Calculated properties

[DFT (PBEsol)] NaBrF2 (space group P63/mmc, hexagonal) (remark: without LO-TO splitting): top zone-centre optical mode = 521 cm-1
[SevenNet-l3i5 (machine-learned potential)] NiAlGe (space group F-43m), +2.4% uniaxial strain along [110] (remark: without LO-TO splitting): top zone-centre optical mode = 281 cm-1
[r2SCAN meta-GGA] MoWS6 (space group P4/n, tetragonal) (remark: doubtful: it relaxed to a cell whose proportions differ from the given one's by over 8%; without LO-TO splitting): top zone-centre optical mode = 560 cm-1
[PET-OMat-S (machine-learned potential)] V2Pd8NiRu (space group C2/m) (remark: without LO-TO splitting): top zone-centre optical mode = 230 cm-1
[DFT (PBEsol)] Ba2ZrGeO6 (space group Fm-3m, cubic) (remark: without LO-TO splitting): top zone-centre optical mode = 742 cm-1
[DFT (PBEsol)] ScPt2In (space group P4/mmm) (remark: without LO-TO splitting): top zone-centre optical mode = 297 cm-1
[DFT-LDA] L12 Pt3Cd, +1.6% biaxial strain in (001), no Poisson relaxation (remark: without LO-TO splitting): top zone-centre optical mode = 191 cm-1
[PBEsol+U] AgZnPO4 (space group I-4, tetragonal), -1.6% isotropic strain within the (001) plane (remark: without LO-TO splitting): top zone-centre optical mode = 996 cm-1
[MACE-MPA-0 (machine-learned potential)] Sc2HfAg (space group P4/mmm, tetragonal) (remark: without LO-TO splitting): top zone-centre optical mode = 176 cm-1
[DFT (PBEsol)] Mn4Fe3Ni (space group P4/mmm, tetragonal) (remark: without LO-TO splitting): top zone-centre optical mode = 287 cm-1
[r2SCAN meta-GGA] SnMo2CGe2 (space group I-4m2, tetragonal) (remark: without LO-TO splitting): top zone-centre optical mode = 628 cm-1
[DFT (PBEsol)] Cs2MoOF5 (space group I4mm), -2.4% biaxial strain in the (001) plane (remark: without LO-TO splitting): top zone-centre optical mode = 933 cm-1
[DFT (PBEsol)] TiPd2Sb (space group P4/mmm) (remark: without LO-TO splitting): top zone-centre optical mode = 246 cm-1
[r2SCAN meta-GGA] Mg2YIr2 (space group I4/mmm) (remark: without LO-TO splitting): top zone-centre optical mode = 352 cm-1
[DFT (PBEsol)] β-Ga2O3 (space group C2/m, monoclinic), -2.4% isotropic strain within the (100) plane (remark: without LO-TO splitting): top zone-centre optical mode = 757 cm-1 [experimental value: unstrained Ga2O3 (monoclinic beta, C2/m): highest zone-centre phonon = 766.9 cm⁻¹ (single crystal, 293 K, polarized micro-Raman)]
[SCC-DFTB (tight binding)] Si (space group Ia-3, cubic) (remark: without LO-TO splitting): top zone-centre optical mode = 461 cm-1 [experimental value: Si (Fd-3m): highest zone-centre phonon = 520 cm⁻¹ (Raman scattering)]